Calculated properties

compound & space group & system & expt. & method & remark & result \\
\hline
SeBr3 & Cm, no. 8 & - & - & sX-LDA & - & calculated Eg 1.97 eV \\
C4H5F2NO2 & P21/c, no. 14 & at 1.5 GPa & C4H5F2NO2 (P21/c): a = 9.27, b = 5.338, c = 10.816 Å (single crystal, 293 K, single-crystal X-ray diffraction, on the paper's own axes) & r2SCAN+D3(BJ) & - & unit cell dimension a 8.967 Å; unit-cell edge length b 5.010 Å; unit-cell edge length c 10.27 Å; mass density 1.981 g cm⁻³; nearest-neighbor distance averaged over all atoms 1.176 Å; smallest first-neighbour distance of carbon 1.084 Å \\
Ir5CoAl4 & P4/mmm, no. 123 & - & - & PBEsol & - & density of electronic states g(E) within roughly 0.2 eV on either side of the Fermi level 0.525 states/eV per atom; spin polarisation in the vicinity of the Fermi level -58.71 %; largest atomic spin magnetic moment 1.970 μ_B; E_MCA (positive: easy axis, negative: easy plane) 0.301 meV/atom; magnetocrystalline anisotropy energy density (positive for an easy axis) 3.643 MJ/m³; atomic orbital magnetic moment (most magnetic element) 0.026 μ_B \\
ZnWO4 & I41/a & - & - & r2SCAN & - & average electron effective mass 0.93 m0 \\
TiMoInC & P63mc, no. 186 & - & - & r2SCAN & - & density of electronic states g(E) within roughly 0.2 eV on either side of the Fermi level 0.395 states/eV per atom; G_VRH 106.4 GPa; Young's modulus (Voigt–Reuss–Hill average) 261.9 GPa; second-order elastic constant C11 306.4 GPa; second-order elastic constant C12 81.62 GPa; second-order elastic constant C13 99.97 GPa \\
CdCl3 & C2, no. 5 & - & - & HSE06 & - & average electron effective mass 1.65 m0 \\
SnGe4Pb7 & P3m1 & - & - & PET-MAD-S 1.6 (machine-learned potential) & - & formation energy 0.27 eV/atom \\
ordered Ba0.8Ca0.2O & I4/m, no. 87 & - & - & BLYP & doubtful & average electron effective mass 0.57 m0 \\
SnTe (stannous telluride) & Pnma, no. 62 & - & SnTe (phase not stated): band gap = 0.3 eV (4.2 K, direct, band order inverted at L) & WC & - & calculated Eg 0.26 eV \\
Ba2Ca2PBiS & I4mm, no. 107 & - & - & r2SCAN & - & orientationally averaged effective hole mass (harmonic average) 0.301 m0 \\
HfZr3Si2Ge2 & Pm, no. 6 & - & - & PET-MAD-S 1.6 (machine-learned potential) & - & cell volume per atom 18.1 A^3/atom \\
Co3CuAl4 & P3m1, no. 156 & fixed Co3CuIn4 cell & - & r2SCAN+rVV10 & doubtful: a control may not isolate what it is meant to, or may not be quite as described & nearest-neighbor distance averaged over all atoms 2.528 Å; average first-shell bond length around the Al site 2.853 Å \\
Co3Ga2Zn2 & R-3m, no. 166 & fixed Co3Ga2Al2 cell & - & r2SCAN & doubtful: the average over energy may be far from the value at the Fermi level itself, and can even change the other way & density of electronic states g(E) within roughly 0.2 eV on either side of the Fermi level 0.791 states/eV per atom \\
Ti3MoAl2 & P-3m1, no. 164 & - & - & WC & - & density of electronic states g(E) within roughly 0.2 eV on either side of the Fermi level 0.461 states/eV per atom \\
TiW2NbCo8 & P3m1 & - & - & MACE-MPA-0 (machine-learned potential) & - & G_VRH 79.70 GPa; Young's modulus (Voigt–Reuss–Hill average) 212.3 GPa; second-order elastic constant C11 340.7 GPa; second-order elastic constant C12 159.6 GPa; second-order elastic constant C13 147.1 GPa; second-order elastic constant C33 311.7 GPa \\
C2H10N2Te5 & P21212, no. 18 & - & - & r2SCAN+D3(BJ) & - & density of electronic states g(E) within roughly 0.4 eV on either side of the Fermi level 0.139 states/eV per atom \\
W2RuCo3 & R-3m, no. 166 & - & - & PBEsol & - & cell volume per atom 12.4 A^3/atom \\
HfMnCoRh & F-43m, no. 216 & -0.5% uniaxial deformation along [001] & - & r2SCAN & - & density of electronic states g(E) within roughly 0.2 eV on either side of the Fermi level 0.315 states/eV per atom; ⟨vF⟩ 4.748 10⁵ m/s; spin polarisation in the vicinity of the Fermi level 67.49 %; largest atomic spin magnetic moment 3.847 μ_B; energy difference ΔE with respect to the unstrained lattice 0.129 meV/atom; σ (uniaxial, tension positive) -0.557 GPa \\
α-quartz germanium(IV) oxide & - & - & volume = 13.53 Å³/atom (diffraction) & AM05 & - & cell volume per atom 13.6 A^3/atom \\
Si5S6 & C2/m, no. 12 & -1.6% uniaxial deformation along [100] & - & PBEsol & - & density of electronic states g(E) within roughly 0.4 eV on either side of the Fermi level 0.281 states/eV per atom; energy difference ΔE with respect to the unstrained lattice 1.500 meV/atom; σ (uniaxial, tension positive) -1.659 GPa \\
Ba2IrPtO6 & Fm-3m, no. 225 & - & - & LAK & - & density of electronic states g(E) within roughly 0.2 eV on either side of the Fermi level 1.187 states/eV per atom \\
Al4S2Se3Te & Pm, no. 6 & - & - & r2SCAN+D3(BJ) & - & average electron effective mass 0.35 m0 \\
TiMnGaC & P-6m2, no. 187 & - & - & WC & - & net magnetization 0.24 μB per atom \\
Pt3NiSe8 & R-3m, no. 166 & - & - & OFR2 & doubtful: it includes the strain energy of another functional's geometry & formation energy -0.39 eV/atom \\